{"formula": "chalcopyrite cadmium tin diphosphide", "sg": "I-42d", "xc": "r2SCAN", "volumetric mass density [g/cc]": 4.77, "energy above the lowest-energy combination of other phases [meV per atom]": -27, "cohesion energy [eV atom⁻¹]": 2.95, "experiment": "density = 4.853 g/cm³ (chalcopyrite, X-ray)"}
{"formula": "CsAu3Ga2", "sg": "Pnma", "xc": "r2SCAN", "second-largest principal plasma energy ħω_p as a fraction of the largest": 0.69, "solar absorptance of a flat surface [%]": 42, "daylight transmittance at a film thickness of 10 nm [%]": 28, "LSPR quality factor −ε′/ε″ (λ = 633 nm)": 0.13, "reflectance (633 nm) [%]": 56, "polarization contrast in reflectance at 633 nm [points]": 19}
{"formula": "Ba2TmCu3O7", "sg": "Pmmm", "xc": "PBEsol", "remark": "4f levels left out", "theoretical E_gap [eV]": 0.00}
{"formula": "LiMgP", "sg": "P-43m", "xc": "r2SCAN, quasi-harmonic to first order", "direction-averaged linear expansion coefficient α_L(300 K) computed with the r2SCAN functional [ppm/°C]": 17.04, "average linear thermal expansion coefficient from 300 to 1000 K calculated with r2SCAN [ppm/°C]": 18.9, "average Grüneisen parameter at 300 K (r2SCAN)": 1.28, "thermal pressure coefficient αK_T at 300 K calculated with r²SCAN [MPa/K]": 2.51}
{"formula": "Cs2NiO2", "sg": "I4/mmm", "xc": "r2SCAN+U", "largest local moment [Bohr magnetons]": 1.34, "magnetic polarization J [T]": 0.00, "ferromagnetic stabilization energy relative to the lowest competing magnetic order [meV per magnetic atom]": -3}
{"formula": "lithium phosphate monobasic", "sg": "Pna21", "xc": "r2SCAN+rVV10", "bulk modulus B_0 [GPa]": 35}
{"formula": "W2Mn3Si", "sg": "P63/mmc", "xc": "r2SCAN+DMFT at 600 K with a fixed double counting, paramagnetic, with an assumed rate for phonons", "electrical resistivity at 600 K from dynamical mean-field theory [μΩ cm]": 74}
{"formula": "Sr3W2O9", "sg": "R-3c", "xc": "r2SCAN", "net magnetization [Bohr magnetons per atom]": 0.00}
{"formula": "MgGa2PbAs4", "sg": "I-42m", "xc": "r2SCAN+rVV10", "modulus of rigidity (G) [GPa]": 30, "Young modulus [GPa]": 76}
{"formula": "Sr2FeTaO6", "sg": "P21/c", "case": "(010)-oriented surface", "xc": "r2SCAN", "γ_surf [J/m^2]": 1.31}
{"formula": "Ba5LaO6", "sg": "C2/m", "xc": "r2SCAN", "bulk modulus B_0 [GPa]": 81}
{"formula": "adelite CaMg(AsO4)(OH)", "xc": "r2SCAN", "enthalpy of formation [eV atom⁻¹]": -2.30}
{"formula": "hexagonal vanadium disilicide", "xc": "r2SCAN", "bulk modulus B_0 [GPa]": 188, "experiment": "bulk modulus = 167.2 GPa (single crystal, Hill average of measured single-crystal elastic constants)"}
{"formula": "YSc(BO3)2", "sg": "R-3", "case": "(01-12)-oriented surface", "xc": "r2SCAN", "γ_surf [J/m^2]": 1.00}
{"formula": "thortveitite-type indium pyrosilicate", "xc": "G0W0 with spin-orbit coupling", "theoretical E_gap [eV]": 5.75}
{"formula": "Ba3Mo2O8", "sg": "C2", "xc": "r2SCAN+U", "enthalpy of formation [eV atom⁻¹]": -2.65}
{"formula": "La3BiO6", "sg": "I213", "xc": "r2SCAN", "bulk modulus B_0 [GPa]": 101}
{"formula": "K2TiSi3O9", "sg": "R3", "xc": "TASK", "theoretical smallest vertical gap minus fundamental gap at the TASK level [eV]": 0.02}
{"formula": "Zn2CoV2O8", "sg": "Cmce", "xc": "r2SCAN+U", "remark": "the magnetic order is undecided", "largest local moment [Bohr magnetons]": 2.59, "magnetic polarization J [T]": 0.24, "ferromagnetic stabilization energy relative to the lowest competing magnetic order [meV per magnetic atom]": 0.0}
{"formula": "nickel", "case": "(100)-oriented surface", "xc": "r2SCAN", "γ_surf [J/m^2]": 2.56, "experiment": "Ni (Fm-3m): mean surface energy = 2.28 J/m²"}
{"formula": "zircon-type hafnium orthosilicate", "xc": "HSE06", "HSE06 Fermi surface complexity factor for electrons": 9.4, "minimum eigenvalue of the electron effective mass tensor at the HSE06 level [mₑ]": 1.53, "HSE06 conduction-band effective mass in the heavy-mass direction [mₑ]": 23.21, "min[E_CB2(k) − E_CB1(k)] for k near the CBM (HSE06) [eV]": 0.00, "assured Fermi surface complexity factor for electrons from HSE06": 8, "assured electron DOS mass m_de calculated with the HSE06 hybrid functional [mₑ]": 8.56}
{"formula": "ZrTi2Ga4", "sg": "I4/mmm", "case": "(103)-oriented surface", "xc": "r2SCAN", "γ_surf [J/m^2]": 1.74}
{"formula": "MnPt2Se6", "sg": "C2/m", "case": "(401)-oriented surface", "xc": "r2SCAN", "γ_surf [J/m^2]": 0.35}
{"formula": "Ba3Fe2TeO9", "sg": "P63/mmc", "case": "temperature: 300", "xc": "r2SCAN+U", "remark": "without scattering by spins", "phonon thermal conductivity κ_ph in the direction where it is highest, from the Boltzmann equation with r2SCAN+U at 300 K [W/(m K)]": 3.52, "average κ_L at 300 K without isotope scattering (r2SCAN+U, phonon BTE) [W/(m K)]": 3.54, "κ_L along a at 300 K (BTE, r2SCAN+U) [W/(m K)]": 3.52, "b-axis κ_L at 300 K from the phonon BTE with r2SCAN+U [W/(m K)]": 3.52, "c-axis lattice thermal conductivity at 300 K from the Boltzmann transport equation with r2SCAN+U [W/(m K)]": 3.46}
{"formula": "AgIn5Te8", "sg": "P-42m", "xc": "r2SCAN+rVV10", "modulus of rigidity (G) [GPa]": 14, "Young modulus [GPa]": 37}
{"formula": "Ag2HgGeSeS3", "sg": "Pmn21", "case": "bands: hse06, direction: fastest, kelvin: 300, field: 100, length: 50", "xc": "ensemble Monte Carlo (on r2SCAN's valleys corrected by HSE06)", "average electron velocity over the first 50 nm at 100 kV/cm [10⁷ cm/s]": 3.00, "Monte Carlo electron mobility along the field [cm2/V·s]": 620}
{"formula": "Mg2ScO3", "sg": "Immm", "xc": "r2SCAN with the coupling to phonons", "linear specific heat coefficient γ_el (r2SCAN, incl. any SOC correction) [mJ/(mol K²)]": 3.31}
{"formula": "La3Au8Al3", "sg": "Immm", "xc": "r2SCAN", "net magnetization [Bohr magnetons per atom]": 0.00}
{"formula": "LaTlSn2", "sg": "P4/mmm", "xc": "r2SCAN+rVV10", "width of the hyperbolic energy window [eV]": 0.00, "C* value in CIELAB colour space": 4, "CIE 1976 lightness (L*)": 86.5, "color coordinate a*": 2, "b* color value (+ yellow, − blue)": 4, "smallest principal plasma frequency ħω_p [eV]": 4.66}
{"formula": "Cu2Ga2TeSe3", "sg": "C2", "xc": "r2SCAN+rVV10", "r2SCAN-BTE κ_l ∥ a at 300 K [W/(m K)]": 8.07, "lattice thermal conductivity along the b axis at 300 K (BTE, r2SCAN) [W/(m K)]": 7.06, "κ_L,c(300 K) from DFT (r2SCAN) + phonon BTE [W/(m K)]": 8.00, "cutoff MFP giving half of the total lattice thermal conductivity at 300 K by the BTE with the r2SCAN meta-GGA [nm]": 178.8, "average LTC at 300 K excluding isotope scattering, from r2SCAN Boltzmann transport calculations [W/(m K)]": 7.82, "r2SCAN BTE 4ph share of heat-carrying phonon scattering at T = 300 K [%]": 13.5}
{"formula": "Y3ZrO", "sg": "Pm-3m", "xc": "r2SCAN", "proportion of the positive part of the thermal expansion coefficient α at 300 K cancelled by phonons with Grüneisen parameter γ < 0, from the r2SCAN functional [%]": 2, "fully quasi-harmonic mean linear thermal expansivity at T = 300 K computed with r2SCAN [ppm/°C]": 12.0}
{"formula": "Zr5Pb3Sn", "sg": "P63/mcm", "xc": "r2SCAN", "r2SCAN plasma frequency [eV]": 2.87, "line resistivity at 8 nm linewidth and 300 K (square cross-section, r2SCAN) [μΩ cm]": 40.5, "phonon-limited resistivity at 77 K from the Ziman formula (r2SCAN) [μΩ cm]": 8.85, "Drude relaxation time at 300 K [fs]": 11.94, "r2SCAN phonon-limited TCR at 300 K [% per K]": 0.353, "ratio of the largest to the smallest principal resistivity calculated with r2SCAN": 2.45}